Simulation summary

With PBEsol, we obtain for Sc3AlN4 in Pm-3m (+4.5% biaxial strain in the (001) plane) a volume of 11 Å³ per atom.
Calculations on AgTlI$_{2}$ in I4/mcm with HSE06 yield a lattice constant a of 8.486 Å, a lattice constant c of 7.818 Å, a density of 6.678 g/cm³, a mean distance to the nearest neighbour of 3.090 Å, a shortest distance from Tl to its first shell of neighbours of 3.685 Å and a longest distance from Tl to its first shell of neighbours of 4.243 Å. As measured, AgTlI2 (I4/mcm) has a = 8.35, c = 7.66 Å (300 K, X-ray diffraction).
With AM05, we obtain for ZrZnSi in P-6m2 a calculated band gap of 0.0 eV.
Calculations on Na$_{2}$AcLaSe$_{4}$ in P2/m with PBEsol yield a hole mass (harmonic mean over directions) of 1.191 m_e, a shear modulus (Hill average) of 20.01 GPa, a Young's modulus (Hill average) of 50.24 GPa, a Poisson's ratio (Hill average) of 0.255 and a longitudinal speed of sound in a polycrystal of 3.400 km/s.
Calculations on MgScSe2 in R-3m with HSE06 yield a density of states within about 0.2 eV of the Fermi level of 0.400 states/eV per atom, a mean Fermi velocity of 4.934 10⁵ m/s, a shear modulus (Hill average) of 44.79 GPa, a Young's modulus (Hill average) of 112.0 GPa, an elastic constant C11 of 133.7 GPa and an elastic constant C12 of 45.20 GPa.
With r2SCANh, we obtain for CsRb$_{2}$Na$_{3}$P$_{2}$ in R-3m (cell parameters taken from CsRb$_{2}$Na$_{3}$As$_{2}$) a calculated band gap of 1.0 eV.
Calculations on ScPt$_{6}$Al in P4/mmm with r2SCAN+SOC yield an energy of formation of -0.9 eV per atom.
With HSE06, we obtain for FeCu$_{4}$S$_{4}$ in I-42m an energy of formation of -0.4 eV per atom.